- cubic SrTiO3 (Pm-3m): r²SCAN mean atomic volume 11.9 A^3/atom; vs measured: volume 11.85 Å³/atom (diffraction)
- Mg6Pd3Sn (P4/mmm): r²SCAN ρ$_{ph}$(300 K) along the best-conducting direction (r2SCAN) 8.42 μΩ-cm, resistivity anisotropy ρ$_{max}$/ρ$_{min}$ (r2SCAN) 1.13, r2SCAN electron-phonon resistivity at 77 K in the Ziman approximation 1.68 μΩ-cm, temperature coefficient of resistivity (TCR) due to electron-phonon scattering at 300 K, calculated with r2SCAN 0.352 % per K, r2SCAN Drude scattering time τ at 300 K 12.8 fs, Drude plasma frequency calculated with r2SCAN 6.62 eV
- Ti3Nb4WC8 (R-3m): r²SCAN mean atomic volume 10.7 A^3/atom
- paramontroseite VO$_2$, temperature: 300: Boltzmann equation in r2SCAN+U (remark: without scattering by spins) r2SCAN+U BTE lattice thermal conductivity κ$_{lat}$ at 300 K, averaged over x, y and z 12.14 W/(m·K), lattice thermal conductivity κ$_l$ along the lowest-conductivity direction, calculated with r²SCAN+U at 300 K 7.86 W/(m·K), r2SCAN+U anisotropy ratio (max/min) of the lattice thermal conductivity at 300 K 2.2; vs measured: VO2 (P21/c): thermal conductivity 3.5 W/(m K) (polycrystal, 99% dense, 295 K, laser flash)
- Ta$_2$IrAl$_3$(11$\bar{2}$0) (P6$_3$/mmc): r²SCAN specific surface energy 2.27 J/m2
- Ba6SrBi3F8 (Pbam): r2SCAN+rVV10 bulk modulus K 40 GPa
- MgAlSiBAs$_4$ (I$\bar{4}$): r²SCAN density 3.96 g cm⁻³, energy above the convex hull of competing phases 107 meV per atom, E$_{coh}$ 3.75 eV per atom
- La$_4$Cr$_3$TaO$_{16}$ (P1), temperature: 600: Boltzmann equation in PET-OMat, on a structure that the potential relaxed and DFT didn't average fractional linewidth Γ/ω at T = 600 K from the phonon BTE with an ML potential 14.82 %
- Na2Pt3Pb5 (Cmc21): r²SCAN magnetic moment 0.00 μB per atom
- NiCo$_2$Te$_4$ (Fd$\bar{3}$m), spin-orbit: if heavy: the Boltzmann equation for a metal (r2SCAN, scaled by Ziman's formula, with PBEsol's spin-orbit correction) Ziman resistivity ρ$_e$-ph at T = 77 K (r²SCAN plus SOC correction, if any) 7.11 μΩ-cm
- Li$_2$InAl(01$\bar{1}$8) (R$\bar{3}$m): r²SCAN specific surface energy 0.65 J/m2
- Sc$_2$VMoC$_4$(01$\bar{1}$8) (R$\bar{3}$m): r²SCAN specific surface energy 1.21 J/m2
- Pd$_3$SnO$_8$ (P2$_1$/c): r2SCANh magnetic moment 0.00 μB per atom
- SrHfV$_2$O$_8$ (C2/c): r2SCAN+U bulk modulus K 58 GPa
- Cu$_2$CoAlO$_4$ (P$\bar{3}$m1), temperature: 300: r²SCAN r2SCAN Boltzmann-transport lattice thermal conductivity κ$_l$ along the best-conducting direction at 300 K 85.22 W/(m·K), isotopically pure average lattice thermal conductivity at 300 K (r2SCAN, BTE) 78.91 W/(m·K), r2SCAN BTE 4ph share of heat-carrying phonon scattering at T = 300 K 7.8 %, phonon MFP at 50% of cumulative κ$_L$ at 300 K from the Boltzmann transport equation with r2SCAN 104.0 nm, κ$_{ph}$,a (300 K, r2SCAN BTE) 73.65 W/(m·K), r2SCAN lattice thermal conductivity κ$_L$ in the b direction at 300 K from the phonon Boltzmann equation 73.65 W/(m·K)
- KAlSnSb$_2$ (P3m1), temperature: 300, bands: hse06, carriers: electrons, doping: 19: perturbation theory (r2SCAN) AMSET input high-frequency relative permittivity 9.9